With HISS, we obtain for Ru2CoCu (R-3m) a calculated band gap E_g of 0.00 eV.
Calculations on orthorhombic GeTe (Cmcm) with rVV10 yield a volume of 32.1 A^3/atom. Measurements on GeTe (Fm-3m) find a volume of 26.81 Å³/atom (diffraction).
With r²SCAN, we obtain for cubic CoN (F-43m) (at 9 GPa) (remark: without LO-TO splitting) a highest optical phonon frequency at Γ of 677 cm⁻¹.
Calculations on rhombohedral V2IrC (R-3m) with r²SCAN yield a ρ of 11.13 g/cm³, a ⟨d_NN⟩ of 2.168 Å, a unit-cell parameter a of 2.841 Å, a c of 19.59 Å and a mean distance between the iridium site and the 12 closest atoms of 2.765 Å.
Calculations on monoclinic ordered CdSiAs0.5Sb1.5 (C2) with TASK yield an electron band mass of 0.08 m₀.
Calculations on tetragonal Mo4N3 (I4/mmm) with HISS yield a volume of 10.6 A^3/atom.
Calculations on monoclinic CuAgSn2N2O2 (Pm) with PBEsol+D3 yield a density of electronic states g(E) within roughly 0.2 eV on either side of the Fermi level of 0.048 states/eV per atom.
With optB88-vdW, we obtain for orthorhombic Ga3PAsSb (Imm2) a formation energy per atom of -0.25 eV atom⁻¹.
With r²SCAN, we obtain for LaCuGa2 (R-3m) (on the lattice of LaAuGa2) a density of electronic states g(E) within roughly 0.2 eV on either side of the Fermi level of 0.432 states/eV per atom and a mean Fermi velocity ⟨v_F⟩ of 5.594 10⁵ m/s.
With GFN1-xTB (tight binding), we obtain for Ga4AlP5 (I-4) a compression modulus of 69 GPa.
Calculations on CdZn3Se4 (P-4m2) with B3LYP yield a calculated band gap E_g of 2.28 eV. When CdZn3Se4 (alloy, F-43m) is measured, the band gap is 2.46 eV (film, 15 K, photoluminescence).
Calculations on diamond-cubic Ge (Fd-3m) with PET-OMat-S (machine-learned potential) yield an average lattice thermal conductivity at 300 K of 48.76 W m-1 K-1 and an average κ_L at 300 K (isotopically pure) of 54.33 W m-1 K-1. Measurements on Ge (Fd-3m) find a thermal conductivity of 60 W/(m K) (bulk).
Calculations on triclinic K2SeSO8 (P1) with GGA-PBEsol yield a volume of 16.7 A^3/atom.
Calculations on WTlOI3Br (Cm) with r²SCAN+rVV10 yield a ρ of 6.901 g/cm³, a ⟨d_NN⟩ of 2.544 Å, a unit-cell parameter a of 14.01 Å, a b of 3.803 Å, a c of 8.221 Å and a conventional unit cell angle β of 108.1 degrees.
Calculations on Ba2CN2Br2 (C2/m) with WC yield a volume of 26.0 A^3/atom.
With r²SCAN+D3(BJ)-ATM, we obtain for SrCuGe (P63/mmc) a density of electronic states g(E) within roughly 0.2 eV on either side of the Fermi level of 0.733 states/eV per atom.